Calculations on monoclinic C₂CoN₂S₂ (C2/m) with rev-vdW-DF2 yield a volume of 15 A^3/atom. In experiments on it, the volume is 16.72 Å³/atom (300 K, diffraction). With GGA-PBE, we obtain for orthorhombic HfO₄Zr (Cmmm) a ΔHf of -3.4 eV/atom. With PET-OMAD-S (machine-learned potential), we obtain for orthorhombic Ge₂PbSn₃ (Imm2) a ΔHf of 0.1 eV/atom. With GGA-PBE, we obtain for the (1 1 0) face of zinc-blende GaP (F4̄3m) (d_slab = 13.6 Å) a conduction band minimum below the vacuum level of 4.3 eV. In the lab, it shows an electron affinity of 3.74 eV ((110) face, photoemission ionisation energy less the band gap). Calculations on Ga4SbP3 (P-43m) with GGA-PBE yield a volume of 23 A^3/atom. With HSE06@PBE, we obtain for a neutral As-on-Sb antisite in Rb2Ca2AsSb (P4mm) (under +1.5% of biaxial strain in the (001) plane, 24-atom cell) a calculated widest gap in the density of states around EF of 1.921 eV and a calculated ε(lowest unoccupied) − ε(highest occupied) of 1.921 eV. Calculations on the (112̄0) face of trigonal Mg₂SSe (P3m1) (d_slab = 8.3 Å) with GGA-PBE yield an average nearest-neighbor distance of 2.441 Å, a separation of the film's two opposite outermost atomic planes of 6.771 Å and a smallest interatomic separation of 2.371 Å. Calculations on the (101) surface of ε-TiH2 (I4/mmm) (5.0 Å film) with PET-OMAD-S (machine-learned potential) yield a surface energy γ of 1.4 J/m^2. Calculations on a neutral Si vacancy (9-fold site) in WRuSi (P31m) (27-atom cell, from the pure elements) with MACE-MPA-0 (machine-learned potential) yield a ΔEf of 2.3 eV. With mBJ, we obtain for orthorhombic S₄SeZn₅ (Imm2) a calculated band-gap energy of 3.3 eV. Calculations on Cl on the Te site (site 4 of 5) in rhombohedral Mg₂Te₅Zn₃ (R3m) (on 1 of 20 sublattice sites) with r²SCAN (remark: doubtful: it includes the strain energy of another functional's geometry) yield a substitution energy of 0.6 eV. Calculations on a substitutional Pd impurity in fcc Pt (on 1 of 27 sublattice sites) with GGA-PBE yield a substitution energy of -0.1 eV. Calculations on hexagonal C₂InSbTi₄ (P6̄m2) with GGA-PBE yield a DOS near EF (about ±0.2 eV) of 0.438 states/eV per atom. Calculations on Ta2WMo2C5 (P3m1) with GGA-PBEsol yield an a of 2.944 Å and a c-axis length of 14.19 Å. Calculations on Si on the Al site in rhombohedral AlGaNP (R3m) (on 1 of 7 sublattice sites) with r²SCAN yield a substitution energy of 2.4 eV. Calculations on an ultrathin sheet of orthorhombic Ge₂SSe (Pmc2₁) (layer count 1) with rVV10 yield a calculated minimum direct band gap of 1.451 eV. When bulk Ge2SSe (alloy, Pnma) is measured, the smallest direct gap is 1.38 eV (polarised absorption and photoreflectance).